Calculated properties

RhGe (rhodium germanide) (space group Pnma, no. 62) | OFR2 | average volume per atom 14.9 Å^3/atom; vs experiment: volume 15.01 Å³/atom (diffraction)
B₃Ba₆S₁₂Sb (space group P2₁/c, no. 14) | BEEF-vdW | calculated min. direct gap 2.70 eV
Ag₈GeS₆ (space group Pna2₁, no. 33) | r2SCAN-L | lattice parameter along the a axis 15.286 Å | lattice parameter b 7.527 Å | c lattice constant 10.672 Å; vs experiment: a = 15.147, b = 7.469, c = 10.584 Å (powder X-ray diffraction, on the paper's own axes)
EuBiW2O9 (space group Pnma) | PBEsol | average volume per atom 14.0 Å^3/atom; vs experiment: volume 13.99 Å³/atom (293 K, diffraction)
AuGa₂ (space group Fm3̄m, no. 225) | PBEsol | C33 103 GPa | C44 25.7 GPa | C66 25.7 GPa
cubic perovskite TlMnCl3 (space group Pm-3m) | PBE+U | C33 55.8 GPa | C44 14.0 GPa | C66 14.0 GPa
L12 FePd3 (space group Pm-3m) | PBE0 | lattice parameter along the a axis 3.870 Å; vs experiment: a = 3.849 Å
pyrite-type manganese ditelluride | LAK | spin moment per Mn atom 4.49 μB; vs experiment: ordered moment 4.28 μB (for Mn, 4 K, neutron diffraction)
spinel iron chromium sulfide | OFR2 | average volume per atom 17.0 Å^3/atom; vs experiment: volume 17.83 Å³/atom (diffraction)
Mn3Al2Si3O12 (space group Ia-3d) | revPBE | average volume per atom 10.3 Å^3/atom; vs experiment: volume 9.83 Å³/atom (293 K, diffraction)
NiSO₄·H₂O (space group C2/c, no. 15) | revPBE+D3 (remark: D3 may have made this false) | spin moment per Ni atom 1.61 μB
C14 Os₂Sc | B3LYP | lattice parameter along the a axis 5.194 Å | c lattice constant 8.691 Å; vs experiment: a = 5.179, c = 8.484 Å (C14)
rock-salt YbS (space group Fm-3m) | B3LYP (remark: without LO-TO splitting) | ω_max(Γ) 170 cm^-1; vs experiment: zone-centre TO phonon 203 cm⁻¹ (77 K, IR)
CoPt₃ (space group Pm3̄m, no. 221) | HSE06+D3 | E_f -0.30 eV atom⁻¹
jadarite B₃HLiNaO₈Si | PBE0 | average volume per atom 10.0 Å^3/atom; vs experiment: volume 9.90 Å³/atom (298 K, diffraction)
double perovskite barium nickel tungstate | r2SCAN0 | E_f -2.75 eV atom⁻¹
wurtzite magnesium telluride | LAK | average volume per atom 34.7 Å^3/atom; vs experiment: volume 33.00 Å³/atom (diffraction)
AuITe (space group P2₁/c, no. 14) | PBE+D3 | calculated min. direct gap 0.82 eV; vs experiment: optical gap 0.9 eV (approximate value, spectral reflectance)
BaZnF₄ (barium zinc fluoride) (space group Cmc2₁, no. 36) | RPBE (remark: of the electrons alone, at long wavelengths) | index of refraction (n) 1.55 | birefringence Δn 0.0421; vs experiment: refractive index 1.5144 (at 589 nm, middle principal value)
diaspore (AlO(OH)) (space group Pnma) | r²SCAN | B0 157 GPa; vs experiment: bulk modulus 145.3 GPa (ultrasonics by Haussühl)
rutile ruthenium oxide | optB88-vdW | average volume per atom 10.6 Å^3/atom; vs experiment: volume 10.45 Å³/atom (diffraction)
rock salt sodium fluoride | revPBE | B0 38 GPa; vs experiment: bulk modulus 45.7 GPa
In6S7 (space group P21/m), on the r2SCAN structure | G0W0 from PBE | calculated energy band gap 0.95 eV; vs experiment: band gap 0.64 eV (single crystal, electrical conductivity and Hall coefficient against temperature)
monoclinic Ni₃Ta | MS2 | spin moment per Ni atom 0.00 μB
FeSi₂ (iron disilicide) (space group Cmce, no. 64) | revTPSS | average volume per atom 12.1 Å^3/atom; vs experiment: volume 12.54 Å³/atom (diffraction)
hexagonal yttrium indium oxide (space group P6₃cm, no. 185) | r2SCAN+rVV10 | E_f -2.91 eV atom⁻¹
B₃CsGeO₇ (space group Pna2₁, no. 33) | r2SCANh | E_f -2.42 eV atom⁻¹
Bi₂O₂Se (bismuth oxyselenide) (space group I4/mmm, no. 139), using the r²SCAN-relaxed structure | r2SCAN0 | calculated energy band gap 1.99 eV
CoS₂ (cobalt disulfide) (space group Pa3̄, no. 205) | PBE0 | rigidity modulus μ of the isotropic aggregate 77.5 GPa | Young's modulus (isotropic average) 178 GPa | polycrystalline Poisson's ratio ν 0.150 | C11 275 GPa | C12 34.9 GPa | C13 37.7 GPa
stibnite (antimony(III) sulfide), after r2SCAN+rVV10 structural relaxation | DD-RSH-CAM with spin-orbit coupling | calculated energy band gap 1.74 eV; vs experiment: band gap 1.7 eV (orthorhombic stibnite, single crystal, optical absorption)
MnPSe3 (space group R-3) | PBEsol | lattice parameter along the a axis 6.273 Å | c lattice constant 20.093 Å; vs experiment: a = 6.38 Å
rhombohedral bismuth iodide, after r2SCAN+rVV10 structural relaxation | DD-RSH-CAM with spin-orbit coupling | calculated min. direct gap 2.36 eV; vs experiment: smallest direct gap 1.96 eV (single crystal, spectroscopic ellipsometry)